DFT results

Sc4BN5 (C2/m) was studied in GGA-PBE, where its mass density equals 4.081 g/cc, its ⟨dNN⟩ equals 2.082 Å, its lattice constant a equals 10.29 Å, its b-axis lattice constant equals 3.013 Å, its c equals 7.581 Å and its lattice angle β of the conventional cell equals 115.5 °. Within GGA-PBEsol, PtCoGeSi (#6) ((100) in-plane biaxial strain of -1.5%) is found to have a lattice constant a of 5.404 Å, a b-axis lattice constant of 3.378 Å, a c of 5.920 Å, a mass density of 10.90 g/cc, a ⟨dNN⟩ of 2.320 Å and a smallest first-neighbour distance of silicon of 2.267 Å. Within optB86b-vdW, LaScAl2O6 (#121) is found to have a hole effective mass (harmonic mean over directions) of 1.048 m_e. Within DFT-LDA, Mo3Ag (#10) is found to have an enthalpy of formation of 0.4 eV/atom. B2 FeRh (#221) was studied in WC, where its elastic stiffness coefficient c11 equals 290.9 GPa, its elastic stiffness coefficient c12 equals 187.0 GPa, its elastic stiffness coefficient c44 equals 122.0 GPa, its Poisson's ratio from the Hill-averaged bulk and shear moduli equals 0.327, its polycrystalline longitudinal sound velocity equals 5.812 km s⁻¹ and its polycrystalline transverse sound velocity equals 2.946 km s⁻¹. Within GGA-PBE, BNbO4 (#65) is found to have an electron effective mass m* of 0.76 m_e. MnFePt6 (#123) was studied in PET-OMat-S (machine-learned potential), where its bulk modulus equals 194 GPa. La2ScAlO6 (P4/mmm) (at 7.5 GPa) was studied in r²SCAN (remark: doubtful: two programs disagree under PBEsol), where its minimum optical phonon frequency ω_min at the Γ point (imaginary modes negative) equals -98.85 1/cm. Within PW91, W4TiCN4 (#156) is found to have an average DOS within approximately ±0.2 eV of the Fermi level of 0.514 states/eV per atom. TiNi6Al (#123) was studied in GGA-PBEsol, where its average DOS within approximately ±0.2 eV of the Fermi level equals 0.666 states/eV per atom. Within GGA-PBEsol, cubic CaZrO3 (under 4.5 GPa pressure) (remark: without LO-TO splitting) is found to have an ω_max(Γ) of 647 1/cm. Within LAK, Ni4N (#215) ((001) in-plane biaxial strain of -1%) is found to have an average DOS within approximately ±0.2 eV of the Fermi level of 0.830 states/eV per atom. Si2CN4 (#41) ((001) plane strained biaxially by +3.6%, remaining dimensions unchanged) was studied in GGA-PBE, where its ⟨dNN⟩ equals 1.530 Å, its smallest first-neighbour distance of carbon equals 1.228 Å and its longest C–X distance (X = first-shell neighbor) equals 1.228 Å. Within GGA-PBE, Pd2Na (P63/mmc) (-2.4% biaxial strain in the (0001) plane) is found to have a relative change in the (0001) interplanar spacing of 1.585 %. Within HSE06@PBE, In2SeS (#186) (under 1 GPa pressure) is found to have a calculated direct band gap of 1.263 eV. VPtS4 (#10) was studied in GGA-PBE, where its magnetic moment equals 0.2 Bohr magnetons per atom. Within r²SCAN, La2CoAlO6 (#123) is found to have a magnetic moment of 0.0 Bohr magnetons per atom. SnCdSTe (#160) was studied in LDA (VWN), where its calculated VBM–CBM gap equals 0.0 eV. Within GGA-PBEsol, Ba2CaNb3O9 (#65) (uniaxial strain ∥ [100]: -2%) is found to have an average DOS within approximately ±0.4 eV of the Fermi level of 0.236 states/eV per atom, an E(ε) − E(0) of 3.551 meV/atom and a tension-positive uniaxial stress of -4.268 GPa. ScGa2AlO6 (#146) (uniaxial strain ∥ [0001]: -2.4%) was studied in GGA-PBEsol, where its E(ε) − E(0) equals 4.782 meV/atom and its tension-positive uniaxial stress equals -6.172 GPa. Sr3Zr2O7 (#139) was studied in GGA-PBE, where its enthalpy of formation equals -3.2 eV/atom. Measurements on Ti (P63/mmc) find a volume of 17.64 Å³/atom (diffraction). α-Ti was studied in MEAM (force field), where its mean atomic volume equals 17 Å³ per atom. Within SevenNet-l3i5 (machine-learned potential), Ba2TiWO6 (#123) is found to have a mean atomic volume of 14 Å³ per atom. When InSb (zincblende, F-43m) is measured, the density is 5.74 g/cm³ (solid at the melting point). Within PBE+D3(BJ), InSb (#129) is found to have a mass density of 7.121 g/cc, a ⟨dNN⟩ of 3.025 Å, a lattice constant a of 4.839 Å, a c of 4.712 Å and an average of the 4 shortest interatomic distances from the Sb site of 3.025 Å.